DFT results

As measured, TiMgO3 (R-3) has a volume of 10.25 Å³/atom (diffraction). LAK predicts that ilmenite TiMgO3 has an atomic volume of 10 Å³ per atom.
revPBE+D3 predicts that CuY (Pm-3m, No. 221) has an atomic volume of 20 Å³ per atom.
PBE+D3 gives MgEu9B20O41S2 (P63/m, No. 176) an atomic volume of 10 Å³ per atom.
When BaMnF4 (Cmc21) is measured, the volume is 16.13 Å³/atom (296 K, diffraction). rVV10 predicts that BaMnF4 (Cmc21) has an atomic volume of 16 Å³ per atom.